{"compound": "monoclinic CrUO₄(001)", "space_group": "P2₁/c, No. 14", "system": "10.7 Å thick", "method": "r2SCAN", "remark": "doubtful", "electron affinity [eV]": 3.09}
{"compound": "orthorhombic Ba₄AsBr₅(100)", "space_group": "Immm, No. 71", "system": "4.9 Å thick", "method": "HSE03", "theoretical smallest direct gap [eV]": 2.125}
{"compound": "RbSbS2", "space_group": "P-1", "method": "HSE06", "formation enthalpy [eV atom⁻¹]": -0.79}
{"compound": "orthorhombic Na₃B₂₀", "space_group": "Cmmm, No. 65", "system": "V_{B}⁰ (site 2 of 6), 46-atom supercell", "method": "HISS", "density of states N(E) averaged over approximately E_F ± 0.4 eV [states/eV per atom]": 0.057}
{"compound": "tetragonal Ni₂PdFe₂Mn(110)", "space_group": "P4/mmm, No. 123", "system": "5.5 Å thick", "method": "BEEF-vdW", "density of states N(E) averaged over approximately E_F ± 0.2 eV [states/eV per atom]": 0.776, "spin polarisation near the Fermi level [%]": -58.14, "maximum site-projected spin moment [μB]": 3.907}
{"compound": "FrNbOBr4", "space_group": "C2", "system": "N substituting for O, 1 in 5", "method": "DSH", "theoretical HOMO-LUMO gap [eV]": 2.683, "total spin magnetic moment of the cell [μB]": 1, "maximum site-projected spin moment [μB]": 0.654}
{"compound": "orthorhombic ordered Cs₀.₇₅Rb₀.₂₅CO", "space_group": "Amm2, No. 38", "method": "PBEsol", "remark": "doubtful", "hole conductivity effective mass (directional harmonic mean) [m_e]": 2.696}
{"compound": "orthorhombic ordered Mg₀.₄Cd₀.₄Hg₀.₂Te", "space_group": "Imm2, No. 44", "method": "PET-MAD-S 1.6 (machine-learned potential)", "polycrystalline shear modulus in the Voigt-Reuss-Hill approximation [GPa]": 11.48, "Young's modulus (Voigt–Reuss–Hill average) [GPa]": 31.24, "Voigt-Reuss-Hill Poisson ratio ν_VRH": 0.360, "polycrystalline P-wave velocity [km s⁻¹]": 3.141, "transverse sound velocity v_t of the polycrystalline aggregate [km s⁻¹]": 1.467, "Debye temperature derived from elastic moduli [K]": 150.9}
{"compound": "monoclinic ordered Ga₀.₂Al₀.₈P₀.₄Sb₀.₅As₀.₁", "space_group": "C2, No. 5", "method": "B3LYP", "theoretical band gap [eV]": 1.90}
{"compound": "trigonal ordered Hf₀.₆Zr₀.₄Se₁.₄Te₀.₆", "space_group": "P3m1, No. 156", "system": "S_{Se} (site 6 of 7), sublattice concentration 1/21", "method": "MS-B86bl", "density of states N(E) averaged over approximately E_F ± 0.4 eV [states/eV per atom]": 0.217}
{"compound": "ZrNiAl", "space_group": "P-62m", "system": "(10-10) surface, 5.9 Å film", "method": "r2SCAN", "surface energy σ [J/m2]": 2.29}
{"compound": "orthorhombic Pb₂CsCl₅", "space_group": "Immm, No. 71", "method": "r²SCAN+rVV10", "volume [Å³ per atom]": 30.4, "experiment": "Pb2CsCl5 (I4/mcm): volume = 30.19 Å³/atom (223 K, diffraction)"}
{"compound": "monoclinic W₂Cr₂Nb", "space_group": "Cm, No. 8", "method": "r2SCAN", "D_calc [g/cm3]": 12.86, "average distance from each atom to its closest neighbor [Å]": 2.604, "a-axis lattice constant [Å]": 12.68, "b-axis length [Å]": 4.354, "cell length c [Å]": 5.326, "conventional-cell β [°]": 97.73}
{"compound": "tetragonal In₂Mg₄N(110)", "space_group": "I4₁/amd, No. 141", "system": "4.6 Å thick", "method": "HISS", "work function Φ [eV]": 3.76}
{"compound": "orthorhombic CuYO₃", "space_group": "Pbcm, No. 57", "method": "PBEsol", "formation enthalpy [eV atom⁻¹]": -2.13}
{"compound": "monoclinic Hf₆N₅(110)", "space_group": "C2/m, No. 12", "system": "13.7 Å thick", "method": "r2SCAN", "work function Φ [eV]": 3.62}